Crystal, Symmetry, Functional, Average volume per atom [Å3/atom], experiment
Ti2SiC, P6_3/mmc, r2SCAN, 13, -
elpasolite Cs2NaInF6, -, r2SCAN, 18, volume = 17.65 Å³/atom (diffraction)
AgGaSeS, Pmm2, HSE06, 23, -
La2O2Te (lanthanum oxytelluride), P-3m1, r2SCAN+rVV10, 22, La2O2Te (I4/mmm): volume = 22.13 Å³/atom (diffraction)
Hg2O, P21/c, r2SCAN, 20, -
cobalt nickel beryllium silicide CoNiBeSi, P4_2/mmc, r2SCAN, 10, -
Mg5Pd8Pt11, P4/mmm, r2SCAN, 15, -
IrPtCuBe, P4/nmm, PBEsol, 12, -
cobalt tantalum telluride CoTaTe2, P3m1, r2SCAN+rVV10, 24, "CoTaTe2 (P21/c): volume = 22.21 Å³/atom (298 K, diffraction)"
RbPo2, I4/mmm, r2SCAN+rVV10, 44, -
RbPtTl, P4/nmm, r2SCAN, 36, -
potassium palladium thallium arsenide KPdTlAs2, Cmcm, r2SCAN+rVV10, 26, -
Sr3Bi2Te2S4, R-3m, r2SCAN+rVV10, 29, -
Cd(OH)F (cadmium hydroxyfluoride), Pmn2_1, r2SCAN, 12, -
K2CaI2F2, I4/mmm, optB86b-vdW, 27, -
ZnBe(SeCN)4, P2_1, r2SCAN, 23, -
barium iodide BaI4, C2/m, r2SCAN+rVV10, 47, -
CaLaN2H, P6_3mc, PBEsol, 14, -
lithium cobalt arsenide LiCoAs, P4/nmm, r2SCAN, 14, -
Y3Th3H8F13, R3m, r2SCAN, 15, -
Ag4CuI4Br, I4, r2SCAN+rVV10, 26, -
SrPb2Sb2, P-3m1, r2SCAN, 37, -
Y2CBi, P6_3/mmc, r2SCAN, 23, -
cesium potassium gold sulfide CsKAu2S2, Amm2, r2SCAN+rVV10, 30, -